Computed values

We ran rev-vdW-DF2 on Ca1 F2 I2 Sn1 [P4mm, No. 99] and found that its volume per atom is 25 Å3/atom.
Experiment gives SiSe2 (Ibam) a volume of 28.28 Å³/atom (diffraction). When orthorhombic silicon diselenide is calculated with r2SCAN+D3(BJ), the volume per atom is 28 Å3/atom.
When LaBiTe2F2 [P3m1] (1 + 1 superlattice) is calculated with PET-MAD-S 1.6 (machine-learned potential), the volume per atom is 28 Å3/atom.
We ran LDA on ordered InSb0.75As0.25 [Cm, No. 8] and found that its volume per atom is 32 Å3/atom.
We ran PET-OMat-S (machine-learned potential) on C1 Hf4 N3 [C2/m, No. 12] and found that its volume per atom is 12 Å3/atom.
We ran RPBE on ordered Al0.5In0.5BN2 [P3m1, No. 156] (1 + 1 superlattice) and found that its volume per atom is 10 Å3/atom.
As measured, Cd0.5Hg0.5O (C2/m) has a volume of 15.04 Å³/atom (diffraction). When ordered Cd0.5Hg0.5O [P3m1, No. 156] is calculated with SevenNet-l3i5 (machine-learned potential), the volume per atom is 18 Å3/atom.
When HfTiSe2S2 [P3m1] is calculated with r2SCAN+D3(BJ), the volume per atom is 22 Å3/atom.
When ordered In0.5Ga0.5P0.5As0.5 [Pmm2, No. 25] (1 + 1 superlattice) is calculated with r2SCAN, the volume per atom is 24 Å3/atom.
Experiment gives Si (Fd-3m) a volume of 20.02 Å³/atom (diffraction). We ran Tersoff (force field) on hexagonal diamond Si [P63/mmc] and found that its volume per atom is 20 Å3/atom.
When As1 Ca4 O1 P1 [I4mm, No. 107] (1 + 1 superlattice) is calculated with MACE-MPA-0 (machine-learned potential), the volume per atom is 23 Å3/atom.
When Co1 Ta2 W1 [Fm-3m, No. 225] is calculated with MACE-MPA-0 (machine-learned potential), the volume per atom is 16 Å3/atom.
We ran r2SCAN on HfZrSnSiO8 [I-4m2] (1 + 1 superlattice) and found that its volume per atom is 12 Å3/atom.
We ran PBEsol on As1 Ca2 H1 [P4/mmm, No. 123] and found that its volume per atom is 21 Å3/atom.
Experimentally, Ge (Fd-3m) has a volume of 22.63 Å³/atom (298 K, diffraction). We ran Tersoff (force field) on diamond-cubic Ge [Fd-3m] and found that its volume per atom is 23 Å3/atom.
When CuInS2 (I-42d) is measured, the volume is 21.20 Å³/atom (diffraction). When CuAu-type copper indium sulfide is calculated with LDA, the volume per atom is 20 Å3/atom.